formula & space group & system & functional & remark & result & measured \\
\hline
Magnéli phase O9V5 & P-1 & - & HSE06+D3 & - & theoretical band gap 1.35 eV & band gap = 0.2 eV \\
Ni2MnIn & Fm-3m & - & HSE06 hybrid DFT & - & formation energy per atom -0.31 eV/atom & formation enthalpy = -98 kJ/mol (give or take 0.021, by direct reaction calorimetry) \\
La2O6S & C2/c & - & revPBE+D3 & - & formation energy per atom -2.72 eV/atom & - \\
monoclinic O49W18 & - & - & DFT (PBEsol) & - & lattice constant a 14.055 Å; b-axis length 3.789 Å; unit-cell parameter c 17.716 Å; unit-cell angle β 110.58 ° & a = 18.329, b = 3.784, c = 14.037 Å (polycrystal, powder X-ray diffraction, on the paper's own axes) \\
IrSn2 & Fm-3m & - & PET-MAD (a learned potential that was trained on r²SCAN), at its own relaxed structure and not DFT's & - & average volume per atom 21.6 Å3/atom & volume = 21.22 Å³/atom (diffraction) \\
matlockite-type BiClO & - & - & PBEsol, harmonic, on the crystal relaxed again in that & without LO-TO splitting & highest phonon wavenumber at q = 0 (without LO–TO splitting) 471 1/cm & - \\
AuLaSb2 & P4/nmm & - & revPBE & - & formation energy per atom -0.76 eV/atom & - \\
A15 V3Ga & Pm-3n & - & MS2 & - & average volume per atom 13.6 Å3/atom & - \\
B2 CuZn & - & - & AM05 & - & shear modulus of a randomly oriented polycrystal 38.8 GPa; polycrystalline Young's modulus E 106 GPa; Poisson coefficient ν in the isotropic approximation 0.370; c11 145 GPa; c12 132 GPa; c13 132 GPa & shear modulus = 36.9 GPa (298 K, Hill average of single-crystal elastic constants, ultrasonic), Poisson's ratio = 0.356 (298 K, adiabatic, Hill average of single-crystal elastic constants, ultrasonic), C11 = 129.1 GPa (bcc, single crystal, ordered), C12 = 109.7 GPa (298 K, adiabatic); CuZn (bcc): Young's modulus = 98.067 GPa (polycrystal) \\
B2Nd3Ni13 & P6/mmm & - & PBE+D3 & 4f moments left out & μ_spin(Ni) 0.28 μ_B & - \\
Mg3Sb2 & P-3m1 & geometry optimized at the r²SCAN+rVV10 level & PBE0 & - & theoretical minimum vertical gap between the valence and conduction bands 2.41 eV & - \\
HI3O9Sr & P21/c & - & vdW-DF-cx & - & lattice constant a 7.007 Å; b-axis length 15.892 Å; unit-cell parameter c 7.278 Å; unit-cell angle β 93.50 ° & - \\
melilite-type Ca2MgO7Si2 & - & - & rVV10 & - & lattice constant a 7.876 Å; unit-cell parameter c 5.022 Å & a = 7.84, c = 5.015 Å (åkermanite) \\
Cs2Hg6S7 & P42nm & on the r2SCAN+rVV10 structure & r²SCAN+rVV10 with independent particles and HSE06's gap, where absorption reaches 1 per μm & - & theoretical E_g^opt 1.58 eV & band gap = 1.61 eV \\
alpha-Ge & - & - & HSE06 hybrid DFT & without LO-TO splitting & highest phonon wavenumber at q = 0 (without LO–TO splitting) 303 1/cm & highest zone-centre phonon = 301 cm⁻¹ (Raman spectroscopy) \\
α-O5V2 & - & geometry optimized at the r²SCAN+rVV10 level & r²SCANh & - & theoretical band gap 2.92 eV & optical gap = 2.47 eV (orthorhombic alpha-O5V2, powder, UV-Vis absorption) \\
K2AgVS4 & Fddd & - & vdW-DF-cx & - & average volume per atom 25.3 Å3/atom & volume = 26.18 Å³/atom (diffraction) \\
stibnite-type Bi2S3 & - & geometry optimized at the r²SCAN+rVV10 level & r²SCANh & - & theoretical minimum vertical gap between the valence and conduction bands 2.11 eV & Bi2S3 (Pnma): smallest direct gap = 1.7 eV (electrodeposited film) \\
rock-salt ClLi & Fm-3m & - & HSEsol & - & theoretical minimum vertical gap between the valence and conduction bands 7.83 eV & band gap = 9.4 eV \\
Mn3Si & Fm-3m & - & rev-vdW-DF2 & - & average volume per atom 10.9 Å3/atom & volume = 11.71 Å³/atom (diffraction) \\
Se4Sn2Sr & Fdd2 & - & r²SCAN+rVV10 & it relaxed far from the starting structure & formation energy per atom -0.96 eV/atom & - \\
Pb3Sc5 & P63/mcm & - & rVV10 & - & lattice constant a 8.592 Å; unit-cell parameter c 6.199 Å & a = 8.467, c = 6.158 Å (diffraction) \\
CoGa3 & P42/mnm & - & optB86b-vdW & - & total magnetic moment per atom 0.00 μB/atom & - \\
CCr2Ga & P63/mmc & - & RPBE & - & average volume per atom 11.5 Å3/atom & - \\
rhombohedral Ni3S2 & - & - & PBE0 & - & average volume per atom 13.1 Å3/atom & volume = 13.50 Å³/atom (diffraction) \\
tetragonal BiIO & P4/nmm & - & revPBE & it relaxed far from the starting structure & lattice constant a 4.061 Å; unit-cell parameter c 12.343 Å & a = 3.984, c = 9.128 Å (tetragonal) \\
β-FeO4S & - & - & B3LYP & - & μ_spin(Fe) 3.42 μ_B & FeO4S (CrVO4 type, Cmcm): ordered moment = 4.1 μB (for Fe) \\
chalcopyrite CuGaTe2 & - & - & r²SCAN+D4 & - & average volume per atom 27.0 Å3/atom & - \\
CInTi2 & P63/mmc & - & r2SCAN meta-GGA & - & formation energy per atom -0.79 eV/atom & - \\
RhSi & P21/c & - & r2SCAN meta-GGA & - & average volume per atom 13.2 Å3/atom & volume = 13.04 Å³/atom (diffraction) \\
cubic Laves phase Fe2Y & - & - & DFT (PBE) & - & average volume per atom 16.0 Å3/atom & - \\
brucite H2MgO2 & - & - & PBE+D3 & - & ε(0) 7.7 & static permittivity = 7 (powder) \\